Computed values

| Compound | Space group | Case | Method | Remark | Result | measured |
|---|---|---|---|---|---|---|
| tetragonal AlMg | P4/mmm, #123 | - | GGA-PBEsol | - | DOS near EF (about ±0.4 eV) 0.407 states/eV per atom | - |
| hafnium dibromide (HfBr2) | - | 2D sheet | r²SCAN | - | conduction band minimum below the vacuum level 3.4 eV | - |
| tetragonal O9SnSr3Ti2 | P4/mmm, #123 | -2.4% uniaxial strain along [001], other dimensions held | GGA-PBEsol | - | average nearest-neighbor distance ⟨dNN⟩ 2.096 Å; shortest O–neighbor distance in the first coordination shell 1.877 Å; longest O–neighbour distance in the first coordination sphere 2.012 Å | - |
| monoclinic ordered Zr0.5Ti0.5Ge2O6 | C2, #5 | - | TPSS | - | calculated Eg 3.4 eV | - |
| BiVSe4 | Cmmm | - | GGA-PBEsol | - | crystallographic density Dx 6.182 g/cc; average nearest-neighbor distance ⟨dNN⟩ 2.512 Å; lattice parameter along the a axis 8.736 Å; unit-cell parameter b 8.848 Å; lattice parameter c 4.002 Å; avg. NN distance at the V site (6 neighbors) 2.468 Å | - |
| W2MoReS8 | P-6m2 | at 2 GPa | r2SCAN+D3(BJ) | - | mean atomic volume 17 Å³/atom | - |
| monoclinic Cd4HgS6Zn | Cm, #8 | at 1 GPa | GGA-PBE | - | longest Hg–neighbour distance in the first coordination sphere 2.569 Å; (V − V0)/V0 -1.728 % | - |
| tetragonal Hf2O8SiTi | I-4m2, #119 | - | GGA-PBEsol | - | crystallographic density Dx 6.801 g/cc; average nearest-neighbor distance ⟨dNN⟩ 1.780 Å; lattice parameter along the a axis 6.673 Å; lattice parameter c 6.151 Å; avg. NN distance at the Ti site (4 neighbors) 1.785 Å | - |
| NbP | P-6m2 | -2.25% biaxial strain in the (10-10) plane | LDA | without LO-TO splitting | highest phonon wavenumber at q = 0 (without LO–TO splitting) 398 cm^-1 | unstrained NbP (non-centrosymmetric body-centred tetragonal (NbAs type), I41md): highest zone-centre phonon 389.2 cm⁻¹ (single crystal, 300 K, polarized micro-Raman) |
| HfZr3O8 | P-4m2 | +3% biaxial strain in the (001) plane | MACE-MPA-0+D3(BJ) (machine-learned potential) | - | mean atomic volume 12 Å³/atom | - |
| orthorhombic HfSi4W | F222, #22 | - | r²SCAN | - | N(EF) 0.192 states/eV per atom | - |
| tetragonal Ca2NbO6Sn | I4/m, #87 | - | GGA-PBEsol | - | DOS near EF (about ±0.2 eV) 0.314 states/eV per atom | - |